First-principles data

Q: What does HSE03 give for a (11-20) thin film of AlBN2 (t_film ≈ 7 Å, surface ∥ parent {110}_cubic, outermost Al → Sc)?
A: The calculated smallest direct gap is 2.177 eV.

Experiment gives MgGeN2 (Pna21) a band gap of 4.28 eV (film, optical transmittance).
Q: What does HSE06@PBE give for orthorhombic MgGeN2 (space group #33)?
A: The calculated smallest direct gap is 4.286 eV.